scheelite ZrGeO4, under biaxial strain of -0.8% in the (100) plane; rigid-ion Morse (force field); cell volume per atom 10.4 Å^3/atom; vs measured: unstrained ZrGeO4 (I41/a): volume 10.41 Å³/atom (diffraction)